DFT results

Task: estimate the r²SCAN+D3(BJ) result for cubic NO2 in Im-3 (remark: doubtful).
Answer: cell volume per atom 12.7 Å³/atom
Experiment gives NO2 (Im-3) a volume of 12.94 Å³/atom (100 K, diffraction).

Task: estimate the SevenNet-l3i5 (machine-learned potential) result for hafnium indium telluride (HfInTe2) in R-3m, rhombohedral.
Answer: cell volume per atom 33.5 Å³/atom

Q: What does rigid-ion Morse (force field) give for thortveitite-type Sc2Si2O7 (-3% biaxial strain in the (100) plane)?
A: The cell volume per atom is 11.2 Å³/atom.
Measurements on unstrained Sc2Si2O7 (C2/m) find a volume of 11.47 Å³/atom (diffraction).

Task: estimate the DFT-PBEsol result for indium phosphide (InP) in P42/mnm, tetragonal.
Answer: cell volume per atom 26.8 Å³/atom
As measured, InP (F-43m) has a volume of 25.03 Å³/atom (diffraction).

Task: estimate the DFT-PBEsol result for Sc2AuIn intermetallic in P4/mmm, tetragonal (at 0.5 GPa).
Answer: cell volume per atom 20.2 Å³/atom

Q: What does PET-OMat-S+D3(BJ) (machine-learned potential) give for TiZrS4Br4 in C2, monoclinic?
A: The cell volume per atom is 24.5 Å³/atom.

Q: What does DFT-PBEsol give for sodium lithium antimonide (NaLi2Sb) in Fm-3m, cubic?
A: The cell volume per atom is 19.4 Å³/atom.

Q: What does DFT-PBEsol give for Ta4CuNi2 intermetallic in Cmmm, orthorhombic?
A: The cell volume per atom is 14.5 Å³/atom.

Task: estimate the PET-OMat-S (machine-learned potential) result for Zn3Hg2S2Te3 in R3m, rhombohedral (+1% biaxial strain in the (10-10) plane).
Answer: cell volume per atom 28.7 Å³/atom

Q: What does AM05 give for Hg3Mg3Se5Te in P3m1, trigonal?
A: The cell volume per atom is 28.9 Å³/atom.

Q: What does DFT-r2SCAN give for tetragonal PbBaO3 (+2% biaxial strain in the (100) plane)?
A: The cell volume per atom is 16.1 Å³/atom.
As measured, unstrained PbBaO3 (C2/m) has a volume of 15.47 Å³/atom (diffraction).

Task: estimate the DFT-PBEsol result for brookite TiO2 in Pbca, orthorhombic (+0.8% uniaxial strain along [001]).
Answer: cell volume per atom 10.7 Å³/atom
When unstrained TiO2 (Pbca) is measured, the volume is 10.72 Å³/atom (diffraction).

Q: What does DFT-PBEsol give for ZrRu2Si in Fm-3m (at 3 GPa)?
A: The cell volume per atom is 14.3 Å³/atom.

Q: What does DFT-PBEsol give for magnesium rhodium boride (MgRh3B) in Amm2, orthorhombic?
A: The cell volume per atom is 13.0 Å³/atom.

Task: estimate the EDIP (force field) result for 27R-SiC in R3m, rhombohedral (+1.6% biaxial strain in the (0001) plane).
Answer: cell volume per atom 10.6 Å³/atom
In the lab, unstrained SiC (27-layer polytype, R3m) shows a volume of 10.34 Å³/atom (diffraction).

Task: estimate the DFT-HSE06 result for cesium sodium gold oxide (Cs2NaAuO) in P4/mmm, tetragonal.
Answer: cell volume per atom 33.0 Å³/atom